Within r2SCAN+U, ZnNiAl4O8 (F-43m) is found to have a maximum local moment m_max of 1.68 Bohr magnetons, a magnetization of 0.00 T and an E(lowest non-FM order) − E(FM) of -2 meV per magnetic atom.
Measurements on FePO4 (Pnma) find an ordered moment of 4.15 μB (for Fe, at 2 K, by neutron diffraction, on a powder). Within r2SCAN+U, rodolicoite (FePO4) is found to have a maximum local moment m_max of 3.86 Bohr magnetons, a magnetization of 0.00 T and an E(lowest non-FM order) − E(FM) of -16.1 meV per magnetic atom.